Q: What does LDA give for Tl5Bi3 [#140] (+1.5% axial strain in the [100] direction)?
A: The V/N is 29.2 Å3/atom.

Task: estimate the SevenNet-0 (machine-learned potential) result for AgInIr4O8 [#216].
Answer: V/N 13.2 Å3/atom

Q: What does PET-OMat-S (machine-learned potential) give for Ti5ZrN6 [#164]?
A: The V/N is 10.0 Å3/atom.

Task: estimate the GGA-PBE result for LaSnAlTiO6 [#216].
Answer: V/N 11.7 Å3/atom

Task: estimate the GGA-PBE result for nickel (Ni) [#229].
Answer: V/N 11.0 Å3/atom
Experiment gives Ni (Fm-3m) a volume of 10.94 Å³/atom (diffraction).

Task: estimate the rev-vdW-DF2 result for PtSn4 [#68] (+1.5% (001) biaxial strain).
Answer: V/N 24.6 Å3/atom
When unstrained PtSn4 (Ccce) is measured, the volume is 23.39 Å³/atom (diffraction).

Q: What does rVV10 give for Si2GeSn [#160]?
A: The V/N is 25.6 Å3/atom.

Task: estimate the rigid-ion Morse (force field) result for TiGeO4 [#216] (external pressure of 6 GPa).
Answer: V/N 20.9 Å3/atom

Task: estimate the rSCAN result for CsCl-type TiRu.
Answer: V/N 14.4 Å3/atom
Measurements on it find a volume of 14.47 Å³/atom (diffraction).

Q: What does PET-OMAD-S (machine-learned potential) give for Cd5S3Se2 [#119]?
A: The V/N is 26.0 Å3/atom.

Task: estimate the PET-MAD-S 1.6+D3(BJ) (machine-learned potential) result for 2H-tin(IV) sulfide.
Answer: V/N 22.9 Å3/atom

Q: What does GGA-PBEsol give for zinc-blende AlAs [F-43m] (at 4 GPa)?
A: The V/N is 21.7 Å3/atom.
Experiment gives AlAs (F-43m) at ambient pressure a volume of 22.67 Å³/atom (diffraction).

Q: What does r²SCAN give for MgZnSiO4 [Imma] (+2.4% uniaxial strain along [010])?
A: The V/N is 9.6 Å3/atom.

Task: estimate the GGA-PBEsol result for Ti4GeSi7 [#5] (+3% axial strain in the [001] direction).
Answer: V/N 14.3 Å3/atom

Q: What does GGA-PBE give for GeSiO4 [#5]?
A: The V/N is 16.3 Å3/atom.

Task: estimate the r²SCAN result for Hg4S3Se [#6].
Answer: V/N 27.0 Å3/atom

Q: What does GGA-PBE give for ZrTiO4 [P4/mmm]?
A: The V/N is 10.3 Å3/atom.

Q: What does r²SCAN give for Sn2CSi5 [#35] (external pressure of 2 GPa)?
A: The V/N is 20.0 Å3/atom.

Q: What does GGA-PBE give for AlN [F-43m] (+0.8% uniaxial strain along [111])?
A: The V/N is 10.8 Å3/atom.
Experiment gives unstrained AlN (P63mc) a volume of 10.43 Å³/atom (diffraction).

Task: estimate the GGA-PBEsol result for TiTaNbRu3 [#38] (-1.2% (010) biaxial strain).
Answer: V/N 14.8 Å3/atom

Task: estimate the rev-vdW-DF2 result for GeSn2ZnO4 [P4mm].
Answer: V/N 16.8 Å3/atom

Q: What does GGA-PBE give for SnSi3Ge4 [#215] (+1% (001) biaxial strain)?
A: The V/N is 24.2 Å3/atom.

Q: What does MACE-MPA-0 (machine-learned potential) give for Mg4TiSnO8 [F-43m]?
A: The V/N is 11.3 Å3/atom.

Q: What does r²SCAN give for YSc2InN4 [#10]?
A: The V/N is 12.6 Å3/atom.

Task: estimate the PET-OMat-S (machine-learned potential) result for RhCu2 [#139].
Answer: V/N 12.7 Å3/atom

Task: estimate the MACE-MPA-0 (machine-learned potential) result for W2Mo5 [C2/m].
Answer: V/N 15.8 Å3/atom

Task: estimate the GGA-PBEsol result for Pb2HfSnO6 [#99].
Answer: V/N 13.9 Å3/atom

Q: What does PET-OMat-S (machine-learned potential) give for Li2Pt7Pd7 [#5] (+0.5% (001) biaxial strain)?
A: The V/N is 15.1 Å3/atom.

Q: What does EAM (force field) give for alpha2-trititanium aluminide?
A: The V/N is 17.2 Å3/atom.
As measured, it has a volume of 16.72 Å³/atom (300 K, diffraction).

Task: estimate the PET-OMat-S (machine-learned potential) result for In3AlS4 [I-42m].
Answer: V/N 25.2 Å3/atom

Q: What does LDA give for PdNiSi2 [#31] (+1% (010) biaxial strain)?
A: The V/N is 13.2 Å3/atom.

Q: What does GFN1-xTB (tight binding) give for TiO2 [P3221] (+1.5% biaxial strain in the (0001) plane)?
A: The V/N is 17.2 Å3/atom.
Experimentally, unstrained TiO2 (P42/mnm) has a volume of 10.41 Å³/atom (diffraction).